r2SCAN run on VNb2CN2 (#187), molybdenum dopant on a vanadium site (Mo_V), 1 in 4 finished: a = 2.928 angstrom, c-axis length = 8.438 angstrom, doped-site bond distance d_avg, averaged over the 6 nearest neighbours = 2.142 angstrom, atomic volume change ΔΩ/Ω0 = 1.042 %
r2SCAN run on TiNb2N3 (#11) finished: a = 2.963 angstrom, unit-cell parameter b = 5.420 angstrom, c-axis length = 7.825 angstrom
PBE run on TaSbO5 (#6) finished: a = 3.895 angstrom, unit-cell parameter b = 3.863 angstrom, c-axis length = 6.817 angstrom
r2SCAN run on SnGeSi4 (Imm2) finished: a = 3.985 angstrom, unit-cell parameter b = 11.99 angstrom, c-axis length = 5.670 angstrom, mass density = 3.723 g cm⁻³, mean NN distance = 2.401 angstrom, smallest separation between two non-hydrogen atoms = 2.355 angstrom
PBE+D3(BJ) run on TaSeTe (#160), bismuth dopant on a selenium site (BiSe), 25% Bi finished: a = 3.497 angstrom, c-axis length = 20.14 angstrom, doped-site bond distance d_avg, averaged over the 3 nearest neighbours = 2.919 angstrom, atomic volume change ΔΩ/Ω0 = 1.426 %
rev-vdW-DF2 run on CdPSe3 (R-3) finished: a = 6.563 angstrom, c-axis length = 20.07 angstrom, mass density = 5.061 g cm⁻³, mean NN distance = 2.341 angstrom, average spacing between adjacent layers = 6.690 angstrom; vs measured: a = 6.508, c = 20.056 Å (295 K, powder X-ray diffraction), density 5.12 g/cm³ (rhombohedral, experimental density)
PBEsol run on LaSi2NbO8 (#119), indium dopant on a silicon site (InSi) (site 2 of 2), 1 in 6 finished: a = 6.886 angstrom, c-axis length = 6.176 angstrom, doped-site bond distance d_avg, averaged over the 4 nearest neighbours = 1.983 angstrom, atomic volume change ΔΩ/Ω0 = 3.522 %
PBEsol run on CuPt-type InGaP2, titanium dopant on an indium site (TiIn), 1 in 7 finished: a = 3.972 angstrom, c-axis length = 19.71 angstrom, doped-site bond distance d_avg, averaged over the 4 nearest neighbours = 2.388 angstrom, atomic volume change ΔΩ/Ω0 = -1.127 %
r2SCAN run on ThGe2 (#63) finished: a = 4.139 angstrom, unit-cell parameter b = 17.16 angstrom, c-axis length = 3.984 angstrom, mass density = 8.857 g cm⁻³, mean NN distance = 2.830 angstrom, smallest interatomic separation = 2.546 angstrom; vs measured: density 8.64 g/cm³ (ZrSi2 type, pycnometry)
r2SCAN run on Pb3SSe2 (#139) finished: a = 4.324 angstrom, c-axis length = 18.34 angstrom
PBEsol run on TaN (P-62m) finished: a = 5.184 angstrom, c-axis length = 2.898 angstrom; vs measured: a = 5.191, c = 2.906 Å (ε, hexagonal)
PBE run on Li2TaNbO6 (R3), N substituting for O (site 1 of 2), 1 in 24 finished: a = 5.256 angstrom, c-axis length = 14.49 angstrom, doped-site bond distance d_avg, averaged over the 4 nearest neighbours = 2.175 angstrom, atomic volume change ΔΩ/Ω0 = 0.434 %